First-principles data

At the PBEsol+SOC level, V6GeSn5 (space group P3m1, trigonal) (remark: doubtful) shows an electronic density of states near the Fermi level (within about 0.4 eV) of 0.824 states/eV per atom, a largest local magnetic moment (spin contribution) of 1.846 Bohr magnetons and a maximum absolute local orbital moment of 0.033 Bohr magnetons. According to hybrid DFT (HSE06), Mg6Cu2AuBi3 (space group Immm, orthorhombic) (remark: doubtful) has an electronic density of states near the Fermi level (within about 0.4 eV) of 0.312 states/eV per atom. According to LAK, HfV2AlIn3 (space group Fmm2) has an electronic density of states near the Fermi level (within about 0.4 eV) of 0.536 states/eV per atom. According to optPBE-vdW, HfS (space group P63/mmc, hexagonal) has an electronic density of states near the Fermi level (within about 0.4 eV) of 0.349 states/eV per atom. According to DFT (r2SCAN), Hf2PdPt5 (space group I4/mmm, tetragonal) has an electronic density of states near the Fermi level (within about 0.4 eV) of 0.131 states/eV per atom, a frequency of the highest optical mode at Γ in the computed cell of 201.8 cm⁻¹ and an energy of mixing ΔE_mix (reference states: HfPd3 and HfPt3, both in space group Pm-3m) of -16.44 meV per atom. At the r²SCAN+rVV10+SOC level, Ga2Al4N3As3 (space group P3m1, trigonal) shows an electronic density of states near the Fermi level (within about 0.4 eV) of 0.062 states/eV per atom. At the HISS level, Y6Zn3AlGa2 (space group Immm, orthorhombic) shows an electronic density of states near the Fermi level (within about 0.4 eV) of 0.452 states/eV per atom. At the SOGGA11 level, Ti3Ni2In (space group P4/mmm, tetragonal) shows an electronic density of states near the Fermi level (within about 0.4 eV) of 1.288 states/eV per atom. According to DFT (PBEsol), MgZrPd2 (space group I4/mmm) has an electronic density of states near the Fermi level (within about 0.4 eV) of 0.655 states/eV per atom. According to r²SCAN+SOC, Mo2RuIr5Al4 (space group I4/mmm) (+1.6% uniaxial strain along [100], other dimensions held) has an electronic density of states near the Fermi level (within about 0.4 eV) of 0.296 states/eV per atom. According to rVV10, NbWMoMn (space group Imm2, orthorhombic) has an electronic density of states near the Fermi level (within about 0.4 eV) of 0.571 states/eV per atom. At the hybrid DFT (HSE06) level, Ta8Al2SiGe (space group P422, tetragonal) shows an electronic density of states near the Fermi level (within about 0.4 eV) of 0.451 states/eV per atom, a Hill shear modulus of 125.6 GPa, an aggregate Young's modulus Y (VRH) of 314.2 GPa, a frequency of the highest optical mode at Γ in the computed cell of 471.2 cm⁻¹, an energy of mixing ΔE_mix (reference states: Ta4AlSi and Ta4AlGe, both in space group I422) of -2.798 meV per atom and a Poisson's ratio from the Hill-averaged bulk and shear moduli of 0.251. According to hybrid DFT (HSE06), cubic Laves phase TiCr2 has an electronic density of states near the Fermi level (within about 0.4 eV) of 0.383 states/eV per atom. At the DFT (r2SCAN) level, Sr4BiMoH4 (space group Cmmm, orthorhombic) shows an electronic density of states near the Fermi level (within about 0.4 eV) of 0.173 states/eV per atom, a spin polarization near E_F of 35.93 % and a frequency of the highest optical mode at Γ in the computed cell of 1007 cm⁻¹. At the DFT (PBEsol) level, Hf3N (space group P6322, hexagonal) shows an electronic density of states near the Fermi level (within about 0.4 eV) of 0.546 states/eV per atom, a Hill shear modulus of 83.33 GPa, an aggregate Young's modulus Y (VRH) of 213.6 GPa, an elastic stiffness constant C11 of 269.7 GPa, an elastic stiffness constant C12 of 116.7 GPa and an elastic stiffness constant C13 of 99.36 GPa. According to vdW-DF-C09, Mo2RhAl9 (space group P312) has an electronic density of states near the Fermi level (within about 0.4 eV) of 0.349 states/eV per atom. At the DFT (PBEsol) level, LuYBi2 (space group C2/m, monoclinic) shows an electronic density of states near the Fermi level (within about 0.4 eV) of 0.170 states/eV per atom and a frequency of the highest optical mode at Γ in the computed cell of 157.7 cm⁻¹. At the HISS level, Ti4Rh3Au5 (space group C2/m, monoclinic) shows an electronic density of states near the Fermi level (within about 0.4 eV) of 0.579 states/eV per atom and an energy of mixing ΔE_mix (reference states: TiRh2 and TiAu2, both in space group Cmmm) of 105.3 meV per atom. At the OFR2 level, Zr3PtSe8 (space group P-3m1, trigonal) (at a pressure of 1.5 GPa) shows an electronic density of states near the Fermi level (within about 0.4 eV) of 0.162 states/eV per atom. At the hybrid DFT (HSE06) level, CoIr3Ge4 (space group Pm, monoclinic) (remark: doubtful: it relaxed to a cell whose proportions differ from the given one's by over 8%) shows an electronic density of states near the Fermi level (within about 0.4 eV) of 0.250 states/eV per atom, a frequency of the highest optical mode at Γ in the computed cell of 289.9 cm⁻¹ and an energy of mixing ΔE_mix (reference states: CoGe and IrGe, both in space group Pnma) of -0.537 meV per atom. According to DFT (PBEsol), MgLaMn2Al (space group F222, orthorhombic) has an electronic density of states near the Fermi level (within about 0.4 eV) of 0.968 states/eV per atom, a spin polarization near E_F of -0.38 % and a largest local magnetic moment (spin contribution) of 1.009 Bohr magnetons. According to SCAN+rVV10, Ti3AlC (space group Pm-3m) has an electronic density of states near the Fermi level (within about 0.4 eV) of 0.639 states/eV per atom. According to DFT (PBEsol), kusachiite (Bi2CuO4) (remark: not the ground state) has an electronic density of states near the Fermi level (within about 0.4 eV) of 0.167 states/eV per atom, a spin polarization near E_F of 46.69 % and a largest local magnetic moment (spin contribution) of 0.530 Bohr magnetons. When Bi2CuO4 (P4/ncc) is measured, the ordered moment is 0.85 μB (for Cu, by neutron diffraction). According to hybrid DFT (HSE06), TiS2 (space group Pa-3, cubic) has an electronic density of states near the Fermi level (within about 0.4 eV) of 0.245 states/eV per atom.